{"formula": "PtAg", "sg": "#187", "xc": "SevenNet-0 (machine-learned potential)", "formation energy [eV per atom]": -0.03}
{"formula": "RbCdIrBr4Cl2", "sg": "C2", "xc": "r2SCAN", "formation energy [eV per atom]": -1.16}
{"formula": "Ag4IClBr2", "sg": "#82", "xc": "WC", "hole mass (harmonic mean over directions) [m_e]": 0.493}
{"formula": "W2InGaO8", "sg": "#44", "xc": "LDA", "remark": "doubtful: it includes the strain energy of another functional's geometry", "formation energy [eV per atom]": -2.19}
{"formula": "KTlInTaSe4", "sg": "I222", "xc": "PBEsol", "transverse speed of sound in a polycrystal [km/s]": 1.038, "elastic Debye temperature [K]": 112.3}
{"formula": "Cu2ZnGeS2Se2", "sg": "Fmm2", "xc": "LDA", "formation energy [eV per atom]": -0.47}
{"formula": "SrCaS2", "sg": "#123", "case": "+3% biaxial strain in (001), no Poisson relaxation", "xc": "r2SCANh", "theoretical band gap [eV]": 3.55}
{"formula": "In3GaTe2SeS", "sg": "Cm", "xc": "rVV10", "shear modulus (Hill average) [GPa]": 11.30, "Young's modulus (Hill average) [GPa]": 29.25, "highest zone-centre vibration of the computed cell [cm⁻¹]": 260.1, "energy of mixing from In3GaTe2Se2 and In3GaTe2S2 in the Cm structure [meV/atom]": -1.104, "Poisson's ratio (Hill average)": 0.294}
{"formula": "CsPbBiBr6", "sg": "#149", "xc": "r2SCAN", "theoretical smallest direct gap [eV]": 3.525}
{"formula": "Tl2Al2SeTe3", "sg": "#156", "xc": "rVV10", "formation energy [eV per atom]": -0.22}
{"formula": "ScRuSi", "sg": "P-62m", "xc": "r2SCAN", "formation energy [eV per atom]": -0.98}
{"formula": "Ge6SiC", "sg": "R3m", "case": "-1% uniaxial strain along [0001]", "xc": "MS-B86bl", "theoretical band gap [eV]": 0.00}
{"formula": "HfPt3S8", "sg": "#164", "case": "under biaxial strain of -3% in the (0001) plane", "xc": "MACE-MPA-0+D3(BJ) (machine-learned potential)", "lowest optical phonon at the zone centre (negative if imaginary) [cm⁻¹]": 15.35}
{"formula": "infinite-layer SrCuO2", "xc": "PBEsol", "density of states within about 0.2 eV of the Fermi level [states/eV per atom]": 0.180, "mean Fermi velocity [10⁵ m/s]": 6.701}
{"formula": "MgZr3", "sg": "#25", "xc": "PBEsol", "bulk modulus [GPa]": 81}
{"formula": "SrAg2Cu", "sg": "#160", "xc": "PBEsol", "lowest optical phonon at the zone centre (negative if imaginary) [cm⁻¹]": 67.68, "resistivity from phonons at 300 K (in the basal plane) [μΩ cm]": 8.481, "resistivity from phonons at 300 K (along c) [μΩ cm]": 23.55, "electron-phonon coupling constant λ": 0.291, "electrons' mean free path at 300 K [nm]": 13.42}
{"formula": "Pd2AuAl3", "sg": "#123", "case": "in the unit cell of Pd2NiAl3", "xc": "r2SCAN", "resistivity from phonons at 300 K (in the basal plane) [μΩ cm]": 5.784, "resistivity from phonons at 300 K (along c) [μΩ cm]": 6.764, "electron-phonon coupling constant λ": 0.336, "electrons' mean free path at 300 K [nm]": 19.46}
{"formula": "La3Au3SbAs2H3", "sg": "#146", "xc": "HSE06", "density [g/cm³]": 9.131, "mean distance to the nearest neighbour [Å]": 2.187, "lattice constant a [Å]": 7.657, "lattice constant c [Å]": 13.78, "mean distance from As to its 3 nearest neighbours [Å]": 2.590, "mean distance from Sb to its 3 nearest neighbours [Å]": 2.764}
{"formula": "MgYIr2Ga2", "sg": "#164", "xc": "HSE06", "theoretical band gap [eV]": 0.00}
{"formula": "NiAu3", "sg": "#123", "case": "under biaxial strain of -4.5% in the (001) plane", "xc": "HSE06", "lowest optical phonon at the zone centre (negative if imaginary) [cm⁻¹]": 60.32}
{"formula": "Ta2Si", "sg": "I4/mcm", "case": "+1.2% uniaxial strain along [100]", "xc": "MACE-MPA-0 (machine-learned potential)", "remark": "without LO-TO splitting", "highest zone-center phonon frequency [cm⁻¹]": 372}
{"formula": "Cs2SrF4", "sg": "#139", "xc": "HSE06", "lattice constant a [Å]": 4.765, "lattice constant c [Å]": 15.03, "density [g/cm³]": 4.179, "mean distance to the nearest neighbour [Å]": 2.528, "shortest distance from F to its first shell of neighbours [Å]": 2.383, "longest distance from F to its first shell of neighbours [Å]": 2.406}
{"formula": "HfCrSi2C4", "sg": "#156", "xc": "HSE06", "volume [Å³ per atom]": 11.9}
{"formula": "CaSc2Pd3", "sg": "#123", "xc": "SevenNet-l3i5 (machine-learned potential)", "lowest optical phonon at the zone centre (negative if imaginary) [cm⁻¹]": 44.49}
{"formula": "KScTe2", "sg": "#194", "xc": "r2SCAN", "remark": "without LO-TO splitting", "highest zone-center phonon frequency [cm⁻¹]": 248}
{"formula": "Zr2Ti3VC6", "sg": "P4/mmm", "xc": "r2SCAN", "lattice constant a [Å]": 3.161, "lattice constant c [Å]": 13.23, "density [g/cm³]": 5.641, "mean distance to the nearest neighbour [Å]": 2.140}
{"formula": "Zr4C2SbTe", "sg": "#187", "xc": "rev-vdW-DF2", "volume [Å³ per atom]": 18.3}
{"formula": "MgGeN2", "sg": "#160", "xc": "HSE06", "lowest optical phonon at the zone centre (negative if imaginary) [cm⁻¹]": 162.2}
{"formula": "H", "sg": "#194", "case": "under 4 GPa", "xc": "PET-MAD-S 1.6+D3(BJ) (machine-learned potential)", "lowest optical phonon at the zone centre (negative if imaginary) [cm⁻¹]": -376.3}
{"formula": "Sn2As2Te5", "sg": "P-3m1", "case": "-1% biaxial strain in the (0001) plane", "xc": "rVV10", "volume [Å³ per atom]": 31.0}
{"formula": "cinnabar (HgS)", "sg": "P3221", "case": "+1.6% biaxial strain in the (11-20) plane, other dimensions held", "measured": "unstrained HgS (cinnabar, P3121): highest zone-centre phonon 347.6 cm⁻¹ (powder, Raman spectroscopy)", "xc": "rVV10", "remark": "without LO-TO splitting", "highest zone-center phonon frequency [cm⁻¹]": 312}
{"formula": "SnZnSe2", "sg": "#160", "xc": "r2SCAN+rVV10", "volume [Å³ per atom]": 27.1}